[LAK] InNb₃ in Cmmm (remark: doubtful: it includes the strain energy of another functional's geometry): formation energy = 0.0 eV per atom
[DFT (PBEsol)] K2MgZnF6 in Fm-3m: mean electronic relative permittivity = 2.229, mean lattice thermal conductivity at 300 K = 3.030 W/(m K), mean lattice thermal conductivity at 300 K with a single isotope of each element = 3.039 W/(m K), long-wavelength refractive index (mean over directions) = 1.493, birefringence (extraordinary less ordinary index) = 0.000
[DFT (PBEsol)] Ca₂SrF₆ in P3̄1m, -0.8% biaxial strain in the (0001) plane: lowest optical phonon at the zone centre (negative if imaginary) = 78.64 cm⁻¹
[AM05] CaSn2Se3 in Immm: mean electron effective mass = 0.17 electron masses
[DFT (r2SCAN)] Zn₂PdNiAs₂ in P4̄m2, +1.5% uniaxial strain along [100]: volume = 16 Å³ per atom
[r2SCAN+D3(BJ)-ATM] Al₄NP₂As in Pmm2, -0.5% uniaxial strain along [001] (remark: doubtful): mean electronic relative permittivity = 7.708, long-wavelength refractive index (mean over directions) = 2.776
[DFT (PBEsol)] AlIn₂BN₄ in I4̄, -1% uniaxial strain along [110]: volume = 11 Å³ per atom
[hybrid DFT (HSE06)] InBa₅ in P4/mmm, -2.4% biaxial strain in the (100) plane: volume = 56 Å³ per atom
[DFT (r2SCAN)] AuCa₂As in Fm3̄m: volume = 24 Å³ per atom
[PET-OMAD-S (machine-learned potential)] SnYLa₂N in P4/mmm: bulk modulus = 73 GPa
[DFT (PBEsol)] MnSrGe in P4/nmm, -2% uniaxial strain along [001]: lattice constant a = 3.984 Å, lattice constant c = 8.856 Å, density = 5.084 g/cm³, mean distance to the nearest neighbour = 2.663 Å, shortest distance from Ge to its first shell of neighbours = 2.423 Å, longest distance from Ge to its first shell of neighbours = 2.423 Å [expt.: unstrained MnSrGe (P4/nmm): a = 4.398, c = 7.518 Å (diffraction)]
[MACE-MPA-0 (machine-learned potential)] PtCo₃Ca₂ in R3̄m: formation energy = -0.2 eV per atom
[PET-MAD-S 1.6 (machine-learned potential)] BaAsF in Cmcm, -2% biaxial strain in the (001) plane: volume = 23 Å³ per atom
[MACE-MPA-0 (machine-learned potential)] Mo3WIr2Ni2 in Fmm2: volume = 14 Å³ per atom
[DFT-LDA] CoAuLi₂O₄ in Pm: net magnetic moment = 0.0 μB per atom
[MS0] Au₄PdSr in F4̄3m: calculated band gap = 0.0 eV